1. ZnTe (zinc telluride) (Cmcm): SevenNet-l3i5 (machine-learned potential) mean atomic volume 24.2 Å³ per atom [experiment: ZnTe (F-43m): volume = 28.22 Å³/atom (diffraction)]
2. ordered K$_{0.5}$Na$_{0.5}$I (R$\bar{3}$m): PET-MAD-S 1.6 (machine-learned potential) Hill shear modulus 8.62 GPa, Young's modulus (Voigt–Reuss–Hill average) 21.71 GPa, C11 24.56 GPa, C12 8.50 GPa, C13 10.94 GPa, C33 25.34 GPa
3. wurtzite SiC, (0001) biaxial strain, ε = +3%: GGA-PBE mean atomic volume 11.1 Å³ per atom [experiment: unstrained SiC (P63mc): volume = 10.34 Å³/atom (diffraction)]
4. ordered MoS$_{0.5}$Se$_{1.5}$ (P$\bar{6}$m2), (0001) biaxial strain, ε = -1.5%: PET-MAD-S 1.6+D3(BJ) (machine-learned potential) E$_{strained}$ − E$_{unstrained}$ 5.859 meV/atom, mean biaxial stress (tension positive) -3.268 GPa
5. ReSTe (R3m): MACE-MPA-0 (machine-learned potential) (remark: doubtful: it includes the strain energy of another functional's geometry) E$_{f}$ 0.02 eV atom⁻¹
6. HgTe (F-43m), +1.6% uniaxial strain along [110], other dimensions held: Stillinger-Weber (force field) (remark: without LO-TO splitting) maximum zone-center phonon frequency (no LO-TO splitting) 168 1/cm [experiment: HgTe (zinc blende, F-43m): highest zone-centre phonon = 116 cm⁻¹ (film, 1.5 K, resonant Raman scattering)]
7. ZrSnS$_{2}$Se$_{2}$, two-dimensional (2D) nanosheet, biaxially strained in plane by +1%: r²SCAN E$_{vac}$ − E$_{CBM}$ 6.21 eV
8. La$_{2}$Mn$_{2}$I (lanthanum manganese iodide) (P$\bar{6}$m2): LDA electronic DOS in a window of about ±0.2 eV centered on the Fermi energy 1.018 states/eV per atom
9. ordered Sn$_{0.5}$Ge$_{0.5}$Bi$_{2}$Te$_{4}$ (C2/m): RPBE computed band gap 0.44 eV
10. HfTiO4 (P-4m2): GW (G₀W₀@PBE) computed band gap 3.96 eV [experiment: HfTiO4 (orthorhombic, Pbcn): optical gap = 3.42 eV (film, annealed, indirect allowed transition, XPS Hf:Ti 0.38:0.62, optical absorption)]
11. GaScO$_{3}$ (gallium scandium oxide) (R3): PW91 computed band gap 4.06 eV
12. ordered Ba$_{0.5}$Ca$_{0.5}$ZrO$_{3}$ (Cmmm): GGA-PBEsol mean atomic volume 14.0 Å³ per atom